Calculated properties

Compound & Space group & System & Functional & Remark & Result & lab value \\
\hline
Al$_2$Ni$_3$PdTa$_2$ & P3m1 & - & PET-OMat-S (machine-learned potential) & - & ΔH$_f$ -0.47 eV atom⁻¹ & - \\
CdCu$_2$GeS$_2$Te$_2$ & Fmm2 & - & r2SCAN & - & cell parameter a 8.243 Å; unit-cell parameter b 8.293 Å; length of lattice vector c 11.22 Å; crystal density 5.468 g/cc; average nearest-neighbor distance ⟨d$_{NN}$⟩ 2.416 Å & - \\
CoGa$_2$MgSr & P4/mmm & moments aligned ferromagnetically & mBEEF & doubtful: it includes the strain energy of another functional's geometry & ΔH$_f$ -0.28 eV atom⁻¹ & - \\
AlCoU & P$\bar{6}$2m & biaxial ε$_∥$ = +0.75%, (0001) plane & PET-OMat-S (machine-learned potential) & - & energy relative to the unstrained structure 0.754 meV/atom; mean in-plane stress (negative in compression) 0.965 GPa & - \\
La2NSF & C2/m & - & PET-MAD-S 1.6 (machine-learned potential) & - & softest optical mode frequency at q = 0 (negative if unstable) 69.29 cm⁻¹ & - \\
Al$_5$CoNiTa & Pmm2 & - & PBEsol & - & electronic density of states near the Fermi level (within about 0.2 eV) 0.470 states/eV per atom; Hill shear modulus 82.90 GPa; Young's modulus (Voigt–Reuss–Hill average) 209.6 GPa; Poisson's ratio from the Hill-averaged bulk and shear moduli 0.264; isotropic aggregate V$_P$ 6.290 km s⁻¹; v$_t$ (polycrystal) 3.560 km s⁻¹ & - \\
Zr4TiNbN6 & Amm2 & - & PET-OMat-S (machine-learned potential) & - & volume 11.5 Å³ per atom & - \\
Cu$_4$IrMo & F$\bar{4}$3m & - & WC & - & computed electronic band gap 0.00 eV & - \\
Ta3FeCo7Sn & R3m & at 6 GPa & PBEsol & - & volume change -2.349 % & - \\
S$_4$ScTa & P2/m & biaxial ε$_∥$ = +0.8%, (100) plane & HSE06+D3 & - & computed electronic band gap 0.84 eV & - \\
Al$_4$AsN$_2$Sb & P$\bar{4}$m2 & - & MS-B86bl & - & ΔH$_f$ -0.40 eV atom⁻¹ & - \\
Au$_3$MgMn & P2$_1$/m & - & r2SCAN+rVV10 & - & electronic density of states near the Fermi level (within about 0.2 eV) 0.349 states/eV per atom; electron spin polarization in an energy window around E$_F$ -18.30 %; maximum local spin moment 4.290 μB & - \\
CoNi$_6$Zr & P4/mmm & - & AM05 & doubtful: it includes the strain energy of another functional's geometry & ΔH$_f$ -0.16 eV atom⁻¹ & - \\
antiperovskite Ba$_3$OSn & Pm$\bar{3}$m & - & r2SCAN & - & volume 32.7 Å³ per atom & volume = 32.34 Å³/atom (diffraction) \\
AlB$_3$Ga$_4$N$_8$ & Pmm2 & - & r2SCAN & - & cell parameter a 2.914 Å; unit-cell parameter b 5.862 Å; length of lattice vector c 8.492 Å; crystal density 5.156 g/cc; average nearest-neighbor distance ⟨d$_{NN}$⟩ 1.751 Å & - \\
TiAlTa2O8 & I-4 & on the lattice of YAlTa2O8 & PBEsol & - & magnetic moment per atom 0.08 μB/atom & - \\
C$_{52}$H$_{46}$O$_4$ & P$\bar{1}$ & pressure: 2 GPa & r2SCAN+D3(BJ) & doubtful: the cell isn't fully relaxed & volume 8.1 Å³ per atom & C52H46O4 (P-1) at ambient pressure: volume = 9.51 Å³/atom (100 K, diffraction) \\
chalcopyrite silver aluminum ditelluride & - & biaxial ε$_∥$ = +1.5%, (100) plane & HSEsol & - & computed electronic band gap 1.93 eV & unstrained AgAlTe2 (I-42d): band gap = 2.35 eV \\
Au$_2$InNi & I4/mmm & - & HSE06 & - & volume 16.5 Å³ per atom & - \\
CrMnP$_2$ & P6$_3$/mmc & lattice parameters set to MnWP$_2$ values & PBEsol & - & electronic density of states near the Fermi level (within about 0.2 eV) 0.692 states/eV per atom; electron spin polarization in an energy window around E$_F$ -12.78 %; Hill shear modulus 86.94 GPa; Young's modulus (Voigt–Reuss–Hill average) 204.1 GPa; C$_{11}$ 181.3 GPa; C$_{12}$ 43.61 GPa & - \\
Ga$_3$Nb$_2$Ti & Cmmm & - & PBEsol & - & softest optical mode frequency at q = 0 (negative if unstable) 149.9 cm⁻¹ & - \\
B$_4$N$_2$PSb & Cm & - & r2SCAN+rVV10 & - & mean radius of the first coordination shell around the boron site 1.508 Å & - \\
Cr5NiTe8 & P2/m & - & PBEsol & - & ΔH$_f$ -0.13 eV atom⁻¹ & - \\
Mn$_3$Zn$_{11}$ & Immm & biaxial ε$_∥$ = -3%, (001) plane & PBEsol & - & magnetic moment per atom 0.55 μB/atom & - \\